DFT (PBE) gives Al2AsP [P-4m2] (-0.5% uniaxial strain along [110]) (remark: without LO-TO splitting) a maximum zone-center phonon frequency (no LO-TO splitting) of 404 cm⁻¹. MACE-MPA-0 (machine-learned potential) gives Ge2Si3O10 [No. 5] (remark: without LO-TO splitting) a maximum zone-center phonon frequency (no LO-TO splitting) of 1084 cm⁻¹. PBE+D3 gives trigonal Se [P3221] (remark: doubtful: it relaxed to a cell whose proportions differ from the given one's by over 8%; without LO-TO splitting) a maximum zone-center phonon frequency (no LO-TO splitting) of 206 cm⁻¹. Experimentally, it has a highest zone-centre phonon of 29.5 meV (trigonal, A1 mode, Raman). DFT (PBEsol) gives TiGeO4 [Cmmm] (at 7.5 GPa) (remark: without LO-TO splitting) a maximum zone-center phonon frequency (no LO-TO splitting) of 837 cm⁻¹. SevenNet-l3i5 (machine-learned potential) gives Na4H3F [No. 123] (remark: without LO-TO splitting) a maximum zone-center phonon frequency (no LO-TO splitting) of 940 cm⁻¹. r²SCAN+D3(BJ) gives germanium carbide [No. 194] (at 1.5 GPa) (remark: without LO-TO splitting) a maximum zone-center phonon frequency (no LO-TO splitting) of 880 cm⁻¹. DFT (PBE) predicts that AgSi3 [No. 187] (remark: without LO-TO splitting) has a maximum zone-center phonon frequency (no LO-TO splitting) of 210 cm⁻¹. RPBE predicts that a free-standing 2D crystal of Ga2SeS (remark: without LO-TO splitting) has a maximum zone-center phonon frequency (no LO-TO splitting) of 315 cm⁻¹. PET-MAD-S 1.6 (machine-learned potential) gives AgKGeS3 [No. 4] (remark: without LO-TO splitting) a maximum zone-center phonon frequency (no LO-TO splitting) of 419 cm⁻¹. rVV10 gives MoSeTe [No. 186] (remark: without LO-TO splitting) a maximum zone-center phonon frequency (no LO-TO splitting) of 302 cm⁻¹. MACE-MPA-0 (machine-learned potential) predicts that Cr2CuS2Te2 [No. 8] (remark: without LO-TO splitting) has a maximum zone-center phonon frequency (no LO-TO splitting) of 327 cm⁻¹. DFT (PBEsol) predicts that a free-standing 2D crystal of indium(II) telluride (remark: without LO-TO splitting) has a maximum zone-center phonon frequency (no LO-TO splitting) of 206 cm⁻¹. DFT-LDA predicts that CaHgOS [P63mc] (remark: without LO-TO splitting) has a maximum zone-center phonon frequency (no LO-TO splitting) of 527 cm⁻¹. rigid-ion Morse (force field) gives Mg2Zn3O5 [I-4m2] (remark: without LO-TO splitting) a maximum zone-center phonon frequency (no LO-TO splitting) of 697 cm⁻¹. DFT (PBEsol) predicts that HfO2 [P42/nmc] (+1.6% biaxial strain in the (001) plane, other dimensions held) (remark: without LO-TO splitting) has a maximum zone-center phonon frequency (no LO-TO splitting) of 645 cm⁻¹. Experimentally, unstrained HfO2 (P21/c) has a highest zone-centre phonon of 773 cm⁻¹ (Raman scattering). DFT-LDA predicts that zinc-blende GaAs [F-43m] (remark: without LO-TO splitting) has a maximum zone-center phonon frequency (no LO-TO splitting) of 270 cm⁻¹. When it is measured, the highest zone-centre phonon is 269 cm⁻¹ (far-infrared ellipsometry). r2SCAN meta-GGA predicts that NiCo2Si6 [No. 164] (remark: without LO-TO splitting) has a maximum zone-center phonon frequency (no LO-TO splitting) of 418 cm⁻¹. DFT-LDA gives 2H-tungsten(IV) sulfide [No. 194] (remark: without LO-TO splitting) a maximum zone-center phonon frequency (no LO-TO splitting) of 442 cm⁻¹. When it is measured, the highest zone-centre phonon is 438 cm⁻¹ (at 300 K, by infrared reflectance, on a pressed pellet). PET-OMat-S (machine-learned potential) predicts that AuPt3 [No. 221] (remark: without LO-TO splitting) has a maximum zone-center phonon frequency (no LO-TO splitting) of 170 cm⁻¹. MACE-MPA-0 (machine-learned potential) predicts that MnFePtNi [Pmmm] (remark: not the ground state; without LO-TO splitting) has a maximum zone-center phonon frequency (no LO-TO splitting) of 261 cm⁻¹. MACE-MPA-0 (machine-learned potential) predicts that Mg4GeSiO8 [No. 156] (remark: without LO-TO splitting) has a maximum zone-center phonon frequency (no LO-TO splitting) of 894 cm⁻¹. DFT (PBE) predicts that a free-standing 2D crystal of TaHfSe4 (+1.5% biaxial strain in its plane) (remark: without LO-TO splitting) has a maximum zone-center phonon frequency (no LO-TO splitting) of 233 cm⁻¹. DFT-LDA predicts that TiZrS4 [P3m1] (+1.5% uniaxial strain along [11-20]) (remark: without LO-TO splitting) has a maximum zone-center phonon frequency (no LO-TO splitting) of 368 cm⁻¹. PBE+U gives TiSiO4 [F-43m] (started as F-43m) (remark: without LO-TO splitting) a maximum zone-center phonon frequency (no LO-TO splitting) of 1041 cm⁻¹.